Simulation summary

When CuFeSe2 (space group P-4m2) is calculated with HSEsol, the formation enthalpy is -0.4 eV atom⁻¹.

When DyNiCuSi2 (space group P4/nmm) is calculated with r²SCAN, the formation enthalpy is -0.7 eV atom⁻¹.

We ran r²SCAN+U on Cu1 Mg4 O5 (space group C2) and found that its formation enthalpy is -2.6 eV atom⁻¹.

When P3 Se10 Tb12 (space group R3) is calculated with r²SCAN, the formation enthalpy is -2.1 eV atom⁻¹.

When Al2 O5 Ti1 (rhomb, Cmcm) is measured, the formation enthalpy is -2607.1 kJ/mol (298 K). When Al2 O5 Ti1 (space group Pnnm) is calculated with HSE, the formation enthalpy is -3.1 eV atom⁻¹.

When GaAsHI (space group Pmn21) is calculated with HSE06+D3, the formation enthalpy is -0.3 eV atom⁻¹.

We ran r²SCAN on B2 La1 Ru3 (space group P6/mmm) and found that its formation enthalpy is -0.4 eV atom⁻¹.

We ran r²SCAN+rVV10 on Ba4 Bi3 O12 Te1 (space group R-3) and found that its formation enthalpy is -2.1 eV atom⁻¹.

When Ga1 Te1 (C2/m) is measured, the formation enthalpy is -78.8 kJ/mol (298 K, calorimetry). When Ga1 Te1 (space group I4/mcm) is calculated with r²SCAN+rVV10, the formation enthalpy is -0.2 eV atom⁻¹.

We ran r²SCAN+U on La1 O6 Rh1 W1 (space group C2/m) and found that its formation enthalpy is -2.4 eV atom⁻¹.

We ran r²SCAN on Ba1 La2 Te5 Zn1 (space group I4/mcm) and found that its formation enthalpy is -1.6 eV atom⁻¹.

We ran r²SCAN on Ag1 Au1 Ge1 Se3 (space group Cc) and found that its formation enthalpy is -0.2 eV atom⁻¹.

We ran r²SCAN on Mg1 Rh2 S4 (space group Fd-3m) and found that its formation enthalpy is -0.9 eV atom⁻¹.

When Cu2 La3 O6 (space group I4/mmm) is calculated with r²SCAN, the formation enthalpy is -2.7 eV atom⁻¹.

When Nb1 Ru2 Ti1 (space group Fm-3m) is calculated with r²SCAN, the formation enthalpy is -0.5 eV atom⁻¹.

When Al1 Au1 Cu1 Ga1 Te4 (space group I-4) is calculated with r²SCAN, the formation enthalpy is -0.3 eV atom⁻¹.

When Ba4Bi2HgZnO12 (space group R-3) is calculated with r²SCAN, the formation enthalpy is -1.8 eV atom⁻¹.

When GeSbTe3 (space group P-31m) is calculated with HSE, the formation enthalpy is -0.1 eV atom⁻¹.

When MgAl2S4 (space group R-3m) is calculated with r²SCAN+rVV10, the formation enthalpy is -1.4 eV atom⁻¹.

When PbHfV2O8 (space group P-1) is calculated with r²SCAN, the formation enthalpy is -2.7 eV atom⁻¹.

When B9 Li1 Os3 Ru2 (space group P-62m) is calculated with r²SCAN, the formation enthalpy is -0.1 eV atom⁻¹.

We ran r²SCAN on B2 Be7 Cu1 (space group P4mm) and found that its formation enthalpy is 0.0 eV atom⁻¹.

As measured, AgBr (Fm-3m) has a formation enthalpy of -100.37 kJ/mol (298 K). We ran HSE on rocksalt AgBr (space group Fm-3m) and found that its formation enthalpy is -0.5 eV atom⁻¹.

When Ti2TaWN4 (space group P-6m2) is calculated with r²SCAN, the formation enthalpy is -1.3 eV atom⁻¹.

We ran r²SCAN on S4 Ta1 Ti3 (space group P-6m2) and found that its formation enthalpy is -1.5 eV atom⁻¹.

When Cu3 In1 O6 (space group Cmmm) is calculated with r²SCAN+U, the formation enthalpy is -0.9 eV atom⁻¹.

When Ba1 In2 O3 (space group P6322) is calculated with r²SCAN, the formation enthalpy is -1.9 eV atom⁻¹.

When Cd1 In3 Sn2 (space group P4/mmm) is calculated with r²SCAN, the formation enthalpy is 0.1 eV atom⁻¹.

When GaAl7Te12 (space group Pm) is calculated with r²SCAN+rVV10, the formation enthalpy is -0.5 eV atom⁻¹.

When S1 Zn1 (F-43m) is measured, the formation enthalpy is -206 kJ/mol (298 K, thermochemical tables). When S1 Zn1 (space group P42/mnm) is calculated with HSEsol, the formation enthalpy is -0.9 eV atom⁻¹.

We ran r²SCAN on Ir3 Mg1 Sb3 Ta1 V1 (space group Cm) and found that its formation enthalpy is -0.6 eV atom⁻¹.

We ran r²SCAN on AlB4P4N (space group R3m) and found that its formation enthalpy is -0.6 eV atom⁻¹.